DFT results

Q: What does r²SCAN give for Na$_{\mathrm{Si}}$ in α-Ti$_3$C$_2$Si (1 in every 8 substituted)?
A: The a-axis lattice constant is 3.079 angstrom, the c lattice constant is 17.80 angstrom, the ⟨d⟩ from the doped site to its 6 NNs is 2.818 angstrom and the per-atom volume change ΔV/V$_0$ is 1.450 %.

Task: estimate the r²SCAN result for Bi substituting for Pb (site 7 of 9) in Pb5Ge3O11 (P3) (1 in 15).
Answer: a-axis lattice constant 10.27 angstrom, c lattice constant 10.59 angstrom, ⟨d⟩ from the doped site to its 6 NNs 2.444 angstrom and per-atom volume change ΔV/V$_0$ -1.436 %

Task: estimate the r²SCAN result for Co3Si (Pm-3m).
Answer: a-axis lattice constant 3.517 angstrom, theoretical density 7.820 g cm⁻³, mean nearest-neighbour distance 2.487 angstrom and minimum interatomic distance 2.487 angstrom

Q: What does r²SCAN give for BiIrSc$_2$O$_8$ (No. 65) (remark: not the ground state)?
A: The a-axis lattice constant is 6.674 angstrom, the lattice parameter b is 6.835 angstrom and the c lattice constant is 6.431 angstrom.

Task: estimate the r²SCAN result for Ge$_{\mathrm{Si}}$ in AlFe$_6$Si (No. 123) (1 in every 4 substituted).
Answer: a-axis lattice constant 3.621 angstrom, c lattice constant 7.252 angstrom, ⟨d⟩ from the doped site to its 12 NNs 2.565 angstrom and per-atom volume change ΔV/V$_0$ 0.760 %

Q: What does r²SCAN give for Cu$_{\mathrm{Pd}}$ (4-fold site) in ZnPd$_3$Sr$_2$Si$_4$ (No. 21) (1 in every 9 substituted)?
A: The a-axis lattice constant is 6.021 angstrom, the lattice parameter b is 6.018 angstrom, the c lattice constant is 10.20 angstrom, the ⟨d⟩ from the doped site to its 4 NNs is 2.510 angstrom and the per-atom volume change ΔV/V$_0$ is -0.420 %.

Q: What does r²SCAN give for CuAl5 (Pmmm)?
A: The a-axis lattice constant is 2.750 angstrom, the lattice parameter b is 3.883 angstrom, the c lattice constant is 8.497 angstrom, the theoretical density is 3.632 g cm⁻³, the mean nearest-neighbour distance is 2.710 angstrom and the minimum interatomic distance is 2.643 angstrom.

Task: estimate the r²SCAN result for Ni$_4$Pd$_8$La (No. 139).
Answer: a-axis lattice constant 8.828 angstrom and c lattice constant 5.010 angstrom

Task: estimate the HSE06 result for N$_{\mathrm{O}}$ in CdBeO$_2$ (No. 122) (12.5% N-doped).
Answer: a-axis lattice constant 4.613 angstrom, c lattice constant 7.918 angstrom, ⟨d⟩ from the doped site to its 2 NNs 1.722 angstrom and per-atom volume change ΔV/V$_0$ 1.642 %

Task: estimate the r²SCAN result for C (No. 227).
Answer: a-axis lattice constant 3.563 angstrom, theoretical density 3.527 g cm⁻³, mean nearest-neighbour distance 1.543 angstrom and shortest distance between non-H atoms 1.543 angstrom
Experiment gives it a = 3.567 Å (diamond, 300 K) and a density of 3.515 g/cm³ (diamond, 293 K).

Q: What does r²SCAN give for Cd substituting for Ga in Ta10Ga6N (P-31m) (1 in 12)?
A: The a-axis lattice constant is 7.710 angstrom, the c lattice constant is 5.244 angstrom, the ⟨d⟩ from the doped site to its 12 NNs is 2.891 angstrom and the per-atom volume change ΔV/V$_0$ is 1.018 %.

Q: What does r²SCAN give for Si$_4$CGe$_3$ (No. 121)?
A: The a-axis lattice constant is 5.250 angstrom, the c lattice constant is 10.38 angstrom, the theoretical density is 3.973 g cm⁻³, the mean nearest-neighbour distance is 2.116 angstrom and the minimum interatomic distance is 1.952 angstrom.

Task: estimate the r²SCAN result for Pd3NiSn6 (P21/c).
Answer: a-axis lattice constant 7.106 angstrom, lattice parameter b 6.511 angstrom and c lattice constant 10.90 angstrom

Q: What does r²SCAN give for Pd$_3$CoZr$_2$Ge$_3$ (No. 38)?
A: The a-axis lattice constant is 3.995 angstrom, the lattice parameter b is 10.65 angstrom, the c lattice constant is 6.791 angstrom, the theoretical density is 8.950 g cm⁻³, the mean nearest-neighbour distance is 2.580 angstrom and the Pd–neighbour distance averaged over the 10 closest atoms is 2.756 angstrom.

Q: What does PBEsol give for Mn$_{\mathrm{Fe}}$ (next to 8 Fe) in Fe$_5$Si$_3$ (No. 229) (10% Mn-doped)?
A: The a-axis lattice constant is 5.484 angstrom, the ⟨d⟩ from the doped site to its 8 NNs is 2.375 angstrom and the per-atom volume change ΔV/V$_0$ is 0.099 %.

Task: estimate the r²SCAN result for Zn$_5$CdSe$_6$ (No. 21).
Answer: a-axis lattice constant 5.744 angstrom, lattice parameter b 17.21 angstrom and c lattice constant 5.745 angstrom

Task: estimate the HSE06 result for zircon-type VScO$_4$ (No. 141).
Answer: a-axis lattice constant 6.789 angstrom, c lattice constant 6.109 angstrom, theoretical density 3.772 g cm⁻³, mean nearest-neighbour distance 1.768 angstrom and Sc–neighbour distance averaged over the 8 closest atoms 2.251 angstrom
In experiments on it, a = 6.78, c = 6.135 Å (powder) and the density is 3600 kg/m³.

Task: estimate the r2SCAN+D3(BJ) result for vanadium at the Mo position in ZnTeMoO$_6$ (No. 18) (1 in every 4 substituted).
Answer: a-axis lattice constant 5.002 angstrom, lattice parameter b 5.193 angstrom, c lattice constant 8.813 angstrom, ⟨d⟩ from the doped site to its 4 NNs 1.748 angstrom and per-atom volume change ΔV/V$_0$ -1.598 %

Q: What does r2SCAN+D3(BJ) give for S$_{\mathrm{Se}}$ in P$_2$Se (No. 11) (1 in every 8 substituted)?
A: The a-axis lattice constant is 5.253 angstrom, the lattice parameter b is 3.366 angstrom, the c lattice constant is 7.425 angstrom, the ⟨d⟩ from the doped site to its 2 NNs is 2.166 angstrom and the per-atom volume change ΔV/V$_0$ is -0.780 %.

Task: estimate the r²SCAN result for Hf4GaGeC2 (P-6m2).
Answer: a-axis lattice constant 3.290 angstrom and c lattice constant 13.67 angstrom

Task: estimate the r²SCAN result for Se$_{\mathrm{Sb}}$ in RhThSb (No. 216) (1 in every 8 substituted).
Answer: a-axis lattice constant 6.685 angstrom, ⟨d⟩ from the doped site to its 4 NNs 3.061 angstrom and per-atom volume change ΔV/V$_0$ -0.844 %

Task: estimate the r²SCAN result for Ti$_{\mathrm{Al}}$ in AlZn$_2$CuS$_4$ (No. 121) (1 in every 5 substituted).
Answer: a-axis lattice constant 5.333 angstrom, c lattice constant 10.73 angstrom, ⟨d⟩ from the doped site to its 4 NNs 2.359 angstrom and per-atom volume change ΔV/V$_0$ 0.664 %

Q: What does r²SCAN give for N substituting for O (site 3 of 4) in YScTi2O7 (C2) (4.76% N)?
A: The a-axis lattice constant is 6.604 angstrom, the lattice parameter b is 9.075 angstrom, the c lattice constant is 5.193 angstrom, the ⟨d⟩ from the doped site to its 2 NNs is 1.908 angstrom and the per-atom volume change ΔV/V$_0$ is 0.150 %.

Q: What does r²SCAN give for Te$_{\mathrm{Sb}}$ (next to 4 In) in ordered In$_{0.8}$Al$_{0.2}$As$_{0.6}$Sb$_{0.4}$ (No. 160) (1 in every 8 substituted)?
A: The a-axis lattice constant is 4.397 angstrom, the c lattice constant is 54.11 angstrom, the ⟨d⟩ from the doped site to its 4 NNs is 2.903 angstrom and the per-atom volume change ΔV/V$_0$ is 0.873 %.